DFT results

With HSE06, we obtain for monoclinic Tl₂TeS₄ [#14] a theoretical bandgap energy of 1.38 eV.
With HSE06, we obtain for cubic Ca₇Ce₈Re₈InH₄₈ [#216] a theoretical bandgap energy of 0.32 eV.
Calculations on Na2Sn4O9 [P-3c1] with HSE06 yield a theoretical bandgap energy of 3.47 eV.
Experimentally, TiSnO3 (R-3) has a band gap of 1.82 eV (powder, diffuse reflectance). Calculations on ilmenite-type TiSnO₃ [#148] with HSE06 yield a theoretical bandgap energy of 1.91 eV.
With evGW0, we obtain for KSCN [Pbcm] a theoretical bandgap energy of 7.43 eV.
Calculations on cubic BaSrInNbO₆ [#216] with HSE06 yield a theoretical bandgap energy of 5.26 eV.
Calculations on monoclinic Y₄C₅ [#10] (spin polarization neglected) with r²SCAN yield a theoretical bandgap energy of 0.00 eV.
Experiment gives WS2 (R3m) an optical gap of 2.07 eV (3R). Calculations on 3R-WS2 [R3m] with DD-r2SCANH with spin-orbit coupling yield a theoretical bandgap energy of 1.49 eV.
Calculations on orthorhombic LiSrBS₃ [#62] with HSE06 yield a theoretical bandgap energy of 3.40 eV.
With DD-RSH-CAM with spin-orbit coupling, we obtain for GaAlN2 [P3m1] a theoretical bandgap energy of 4.86 eV.
Calculations on monoclinic LiDyW₂O₈ [#13] with r²SCAN (remark: 4f levels left out) yield a theoretical bandgap energy of 4.02 eV.
Calculations on tetragonal HeSr₃Al₂O₆ [#139] with HSE06 yield a theoretical bandgap energy of 5.16 eV.
With DD-r2SCANH with spin-orbit coupling, we obtain for tetragonal ordered Mg₀.₄Cd₀.₆Se [#119] a theoretical bandgap energy of 2.71 eV.
With HSE06, we obtain for two-layer pseudowollastonite (CaSiO₃) a theoretical bandgap energy of 6.55 eV.
In experiments on CuTa2O6 (phase not stated), the band gap is 2.4 eV. With r²SCAN, we obtain for trirutile CuTa₂O₆ a theoretical bandgap energy of 0.51 eV.
Calculations on trigonal Zr₆ON₂ [#162] with r²SCAN yield a theoretical bandgap energy of 0.00 eV.